DFT results

gallium phosphide (space group P6_3/mmc, hexagonal) (under 2 GPa) was studied in HSE, where its volume per atom equals 16.5 A^3/atom. In the lab, GaP (F-43m) at ambient pressure shows a volume of 20.24 Å³/atom (diffraction).
BeZnSe2 (space group P3m1, trigonal) (uniaxial strain ε = -3% along [0001]) was studied in r²SCAN, where its strain energy equals 8.547 meV atom⁻¹ and its σ_uniaxial (tensile > 0) equals -4.521 GPa.